{"formula": "orthorhombic LaGaO3", "sg": "Pnma", "xc": "HSE06", "density [g/cc]": 7.210, "mean nearest-neighbour (NN) spacing [angstrom]": 2.067, "lattice parameter a [angstrom]": 5.513, "b [angstrom]": 7.791, "lattice parameter c [angstrom]": 5.504, "Ga–neighbour distance averaged over the 6 closest atoms [angstrom]": 1.987, "lab value": "density = 7.208 g/cm³ (perovskite, from unit-cell volume), a = 5.493 Å (powder XRD, on the paper's own axes)"}
{"formula": "hexagonal diamond silicon(10-11) surface", "sg": "P6_3/mmc, no. 194", "case": "7.3 Å film, hydrogen-capped", "xc": "PET-MAD-S 1.6 (machine-learned potential)", "γ (relative to bulk and molecular H2) [J/m2]": 0.387}
{"formula": "tetragonal Ir3 Mg1 Nb2(110) surface", "sg": "P4/mmm, no. 123", "case": "8.2 Å film", "xc": "HSE06", "remark": "doubtful: it includes the strain energy of another functional's geometry", "surface energy σ [J/m2]": 2.44}
{"formula": "TaIr2Cu", "sg": "P4/mmm", "case": "Mo substituting for Ta, 1 in 8", "xc": "optPBE-vdW", "remark": "doubtful: it includes the strain energy of another functional's geometry", "ΔE_sub [eV]": 2.01}
{"formula": "ScGa2AlN4", "sg": "Pm", "case": "Hf substituting for Sc, 1 in 4", "xc": "LDA", "remark": "doubtful: it includes the strain energy of another functional's geometry", "ΔE_sub [eV]": 1.74}
{"formula": "tetragonal Ba1 Ge3 Zn1", "sg": "I4mm, no. 107", "xc": "PBEsol", "electronic density of states near the Fermi level (within about 0.2 eV) [states/eV per atom]": 0.316}
{"formula": "tetragonal Co1 Mn1 Pd6", "sg": "P4/mmm, no. 123", "case": "V_Co[0] defect, 32-atom cell", "xc": "r²SCAN", "electronic density of states near the Fermi level (within about 0.4 eV) [states/eV per atom]": 0.812, "electron spin polarization in an energy window around E_F [%]": -32.16, "cell spin magnetic moment [μB]": 30.75, "maximum spin magnetic moment on a single atom [μB]": 4.247}
{"formula": "monoclinic Cr1 F5 K2 O1", "sg": "C2/c, no. 15", "xc": "PBEsol", "maximum spin magnetic moment on a single atom [μB]": 0.836}
{"formula": "monoclinic F3 Nb2 O2(001) surface", "sg": "C2/c, no. 15", "case": "13.4 Å film", "xc": "r²SCAN", "mean nearest-neighbour (NN) spacing [angstrom]": 1.972, "film thickness measured between the outermost atomic centers [angstrom]": 14.74, "shortest interatomic distance d_min [angstrom]": 1.835}
{"formula": "orthorhombic Ge1 La5 Rh2", "sg": "Fmmm, no. 69", "case": "As_Ge defect, 1 in 4", "xc": "r2SCAN+SOC", "remark": "doubtful: it includes the strain energy of another functional's geometry", "ΔE_sub [eV]": -1.14}
{"formula": "PdAuSn4", "sg": "P4/mmm", "case": "Sb substituting for Sn, 1 in 16", "xc": "r²SCAN", "ΔE_sub [eV]": 0.26}
{"formula": "CuAuB2S4", "sg": "P1", "xc": "PBEsol", "hole conductivity effective mass (directional harmonic mean) [m_0]": 1.369, "G_VRH [GPa]": 37.72, "isotropic Young's modulus in the Voigt–Reuss–Hill (VRH) scheme [GPa]": 95.82, "ω_max(Γ) of the simulation cell [cm^-1]": 857.0, "formation energy referenced to the P21 phases of CuBS2 and AuBS2 [meV/atom]": 10.00, "isotropic Poisson ratio (VRH)": 0.270}
{"formula": "orthorhombic Ag2 Pd3 Sn1(010) surface", "sg": "Cmmm, no. 65", "case": "18.4 Å film", "xc": "PBEsol", "workfunction [eV]": 4.61}
{"formula": "orthorhombic Pb1 Ru2 Sn3", "sg": "Fmm2, no. 42", "xc": "SevenNet-l3i5 (machine-learned potential)", "G_VRH [GPa]": 21.77, "isotropic Young's modulus in the Voigt–Reuss–Hill (VRH) scheme [GPa]": 60.56, "ω_max(Γ) of the simulation cell [cm^-1]": 174.8, "formation energy referenced to the I4/mcm phases of RuSn2 and RuPb2 [meV/atom]": 0.755, "isotropic Poisson ratio (VRH)": 0.391, "longitudinal sound speed in the polycrystalline material [km s⁻¹]": 3.459}
{"formula": "hexagonal Ca1 Ge1 Zn1(10-10) surface", "sg": "P-62m, no. 189", "case": "17.9 Å film", "xc": "r²SCAN", "mean nearest-neighbour (NN) spacing [angstrom]": 2.744, "film thickness measured between the outermost atomic centers [angstrom]": 17.30, "shortest interatomic distance d_min [angstrom]": 2.564}
{"formula": "orthorhombic Bi2 Ti1(010) surface", "sg": "Fddd, no. 70", "case": "7.6 Å film", "xc": "LDA", "electronic density of states near the Fermi level (within about 0.2 eV) [states/eV per atom]": 0.792}
{"formula": "tetragonal Ba1 Hf3 O9 Sr2", "sg": "P4/mmm, no. 123", "case": "Y_Hf defect (site 1 of 2), 1 in 6", "xc": "r²SCAN", "lattice parameter a [angstrom]": 4.173, "lattice parameter c [angstrom]": 12.56, "⟨d⟩ from the doped site to its 6 NNs [angstrom]": 2.179, "volume change per atom [%]": 2.884}
{"formula": "Hf2ZrTiSe8", "sg": "P1", "case": "neutral Se vacancy (site 6 of 8), 24-atom cell, from the pure elements", "xc": "PET-OMAD-S+D3(BJ) (machine-learned potential)", "energy of formation [eV]": 3.17}
{"formula": "triclinic P1 S4 Sr1(001) surface", "sg": "P-1, no. 2", "case": "14.9 Å film", "xc": "HSE12", "remark": "doubtful: it includes the strain energy of another functional's geometry", "surface energy σ [J/m2]": 0.22}
{"formula": "cubic Al1 Cu1 Ir1 Pt1", "sg": "F-43m, no. 216", "xc": "HISS", "remark": "doubtful", "electronic density of states near the Fermi level (within about 0.4 eV) [states/eV per atom]": 0.227}
{"formula": "rhombohedral Au1 V6(10-10) surface", "sg": "R-3, no. 148", "case": "12.9 Å film", "xc": "PET-OMAD-S (machine-learned potential)", "surface energy σ [J/m2]": 2.28}
{"formula": "orthorhombic Mg2 O4 Pd1", "sg": "Imma, no. 74", "case": "V_O[0] defect (next to 3 Mg and 1 Pd), 56-atom cell, from the pure elements", "xc": "PBEsol", "energy of formation [eV]": 3.29}
{"formula": "tetragonal La2 P1 Sb2 Sc2(100) surface", "sg": "I4/mmm, no. 139", "case": "4.8 Å film", "xc": "r²SCAN", "surface energy σ [J/m2]": 0.80}
{"formula": "tetragonal Hf2 Rh3 Y1", "sg": "P4/mmm, no. 123", "xc": "r²SCAN", "cell volume per atom [Å³ per atom]": 18.2}